Calculated properties

| Compound | Symmetry | System | Theory | Formation enthalpy [eV per atom] | observed |
|---|---|---|---|---|---|
| MnRhAs | P-62m, No. 189 | - | PBE | -0.32 | - |
| Ba<sub>2</sub>LaNiO<sub>5</sub> | Ima2, No. 46 | - | r2SCAN+U | -2.64 | - |
| dipotassium tritelluride | Imma, No. 74 | - | r2SCAN+rVV10 | -0.77 | - |
| LaEuO2S | P3m1 | - | r2SCAN | -3.13 | - |
| Nb5Cu4Si4 | I4/m | - | r2SCAN | -0.54 | - |
| PbHfWO<sub>6</sub> | Pc, No. 7 | - | HSE06 | -2.36 | - |
| SrTh4O9 | I-4 | - | r2SCAN | -3.94 | - |
| CsMnCl<sub>4</sub> | R-3, No. 148 | - | r2SCAN | -1.71 | - |
| RbThSbSe | R3m, No. 160 | - | r2SCAN+rVV10 | -1.35 | - |
| Fe<sub>3</sub>GeH | Pm-3m, No. 221 | - | PBE | -0.04 | - |
| rock salt thulium mononitride | - | - | r2SCAN | -2.12 | formation enthalpy -334 kJ/mol (rock salt) |
| Tl<sub>2</sub>HgS<sub>2</sub> | Ibam, No. 72 | nonmagnetic calculation | r2SCAN+rVV10 | -0.25 | - |
| CuB6S3 | R-3 | - | PBE | -0.14 | - |
| Ca<sub>2</sub>BeP<sub>2</sub> | Pnma, No. 62 | - | r2SCAN+rVV10 | -1.15 | - |
| WMoBr<sub>6</sub> | P-31m, No. 162 | - | r2SCAN+U+rVV10 | -0.75 | - |
| yttrium monotelluride | P6<sub>3</sub>/mmc, No. 194 | - | PBE | -1.34 | - |
| KClO4 | I41/a | - | rev-vdW-DF2 | -0.70 | KClO4 (Pnma): formation enthalpy -432.8 kJ/mol (298.15 K) |
| TlCuZrS<sub>3</sub> | Cmcm, No. 63 | - | PBE | -1.02 | - |
| Pb2CuFeO4 | C2/c | - | r2SCAN | -1.20 | - |
| C14 ZrMn2 | P63/mmc | - | BEEF-vdW | -0.20 | formation enthalpy -74.1 kJ/mol (powder, high-temperature direct synthesis calorimetry) |
| K<sub>2</sub>MgHgAs<sub>2</sub> | Ibam, No. 72 | - | HSEsol | -0.57 | - |
| Ag<sub>4</sub>O<sub>3</sub> | I4<sub>1</sub>/amd, No. 141 | nonmagnetic calculation | r2SCAN | -0.13 | - |
| BaCuF<sub>4</sub> | Cmc2<sub>1</sub>, No. 36 | - | PBE | -2.70 | - |
| Y<sub>2</sub>NbB<sub>4</sub>N | P6<sub>3</sub>/mmc, No. 194 | - | r2SCAN | -0.99 | - |
| vanadium diboride | P6<sub>3</sub>/mmc, No. 194 | - | PBE | -0.65 | VB2 (hexagonal, P6/mmm): formation enthalpy -203.9 kJ/mol |
| MnCu | Pmna, No. 53 | - | r2SCAN | -0.08 | - |
| CaO<sub>2</sub>H<sub>2</sub> | Pmmn, No. 59 | - | PBE | -1.78 | CaO2H2 (portlandite, P-3m1): formation enthalpy -235.8 kcal/mol (298 K) |
| cubic dipotassium hexafluoromanganate | - | - | r2SCAN+U | -2.93 | - |
| MoN<sub>2</sub>H<sub>2</sub> | I-42d, No. 122 | - | r2SCAN | -0.05 | - |
| MgMn<sub>2</sub>F<sub>6</sub> | C2/m, No. 12 | - | r2SCAN | -3.20 | - |
| YMoO<sub>3</sub> | R3c, No. 161 | - | r2SCAN+U | -2.93 | - |
| LiAl<sub>2</sub>B<sub>6</sub> | P6/mmm, No. 191 | - | PBE | -0.12 | - |